| formula | symmetry | system | functional | remark | result | observed |
|---|---|---|---|---|---|---|
| MnFePd₃Ni₃ | P-4m2 | under uniaxial strain of +1% in the [110] direction | SevenNet-0 (machine-learned potential) | - | average volume per atom 13.1 Å3/atom | - |
| Au4OS | P-43m | - | DFT-PBE | - | lowest q = 0 optical phonon frequency ν_opt (minus sign if imaginary) 37.79 cm^-1 | - |
| WHfCN | P4/mmm | using the TiHfCN cell parameters | DFT-PBEsol | - | B0 328 GPa | - |
| TaRuCoAl | P4mm | - | MACE-MPA-0 (machine-learned potential) | without LO-TO splitting | top zone-centre optical mode 338 cm^-1 | - |
| Ti₃Ta₂Cu₅ | P3m1 | - | DFT-PBEsol | - | average volume per atom 14.4 Å3/atom | - |
| Ca2NCl | R-3m | -3% uniaxial strain along [0001], other dimensions held | PET-OMAD-S (machine-learned potential) | - | energy difference ΔE with respect to the unstrained lattice 5.764 meV atom⁻¹; applied uniaxial stress (σ > 0 for tension) -3.342 GPa | - |
| PbSiCl₆ | P312 | +2.25% shear deformation between [11-20] and [0001] | PBEsol+D3 | doubtful | CBM effective mass 1.60 m0 | - |
| Ga₅Al₃N₈ | Cm | under uniaxial strain of +1.5% in the [001] direction | GLLB-SC | - | CBM effective mass 0.24 m0 | - |
| copper tungstate (CuWO₄) | P-1 | (010) plane strained biaxially by +3% | DFT-HSE06 | - | largest on-site spin moment 0.760 Bohr magnetons | unstrained CuWO4 (triclinic cuproscheelite, P-1): ordered moment = 0.67 μB (for Cu) |
| YInN₂ | R-3m | using the ScInN₂ cell parameters | rev-vdW-DF2 | - | hole eff. mass (directional harmonic avg.) 0.402 m0 | - |
| Y4HfZrO10 | Amm2 | +2.25% biaxial strain in the (100) plane | DFT-PBE | - | hole eff. mass (directional harmonic avg.) 1.753 m0; energy difference ΔE with respect to the unstrained lattice 13.19 meV atom⁻¹; average of the two in-plane principal stresses (tension taken as positive) 5.967 GPa | - |
| AsAlO₃ | R3m | under 4.5 GPa pressure | PW91 | - | hole eff. mass (directional harmonic avg.) 1.415 m0 | - |
| SrCu₂O₃ | Cmmm | (010) plane strained biaxially by -1.2% | DFT-PBEsol | - | average volume per atom 12.9 Å3/atom | - |
| Dy2FeSi2 | C2/m | - | DFT-PBE | - | average volume per atom 18.9 Å3/atom | - |
| HfSi2N4 | Pm | - | MACE-MPA-0 (machine-learned potential) | - | average volume per atom 12.3 Å3/atom | - |
| AlGa₂P₃ | I-4m2 | (001) plane strained biaxially by +1% | HSE06@PBE | - | calculated minimum vertical band gap 2.341 eV | - |
| MgCuO₂ | P-6m2 | - | vdW-DF-cx | - | calculated energy gap 0.00 eV | - |
| Pt | Fm-3m | - | DFT-r2SCAN | - | density of states within about 0.2 eV of the Fermi energy 1.749 states/eV per atom; avg. Fermi velocity vF 4.360 10⁵ m/s; melting temperature Tm 1577 K | melting point = 1773.5 °C (fcc) |
| Be2RuPt | P4/mmm | at 2 GPa | DFT-PBEsol | - | volume change -0.818 % | - |
| Mo₃ReS₄Se₄ | P3m1 | (0001) plane strained biaxially by +1% | PBE+D3(BJ) | - | cell length a 3.231 Å; lattice constant c 24.56 Å; density ρ 6.867 g cm⁻³; average nearest-neighbor distance ⟨dNN⟩ 2.445 Å; shortest center-to-vertex distance in the S coordination polyhedron 2.371 Å; longest S bond length in the first coordination shell 2.412 Å | - |
| Hf₂TiSiO₈ | Cmm2 | (100) plane strained biaxially by -1% | DFT-PBE | - | average volume per atom 10.9 Å3/atom | - |
| HfTaS2Se2 | Pm | - | PBE+D3(BJ) | - | average volume per atom 21.1 Å3/atom | - |
| cubic zirconia | - | - | DFT-PBEsol | - | average volume per atom 10.8 Å3/atom | volume = 11.34 Å³/atom (diffraction) |
| magnesium tin nitride (MgSnN₂) | I-42d | - | DFT-PBEsol | - | formation energy from the elements -0.56 eV/atom | - |